{"compound": "C7H6AuCl3N2", "space_group": "Cc", "method": "r2SCAN+rVV10", "V/N [Å^3/atom]": 13, "expt.": "volume 13.39 Å³/atom (110 K, diffraction)"}
{"compound": "tetragonal La₅MgTe₈", "space_group": "I4̄, No. 82", "method": "r2SCAN+rVV10", "V/N [Å^3/atom]": 32}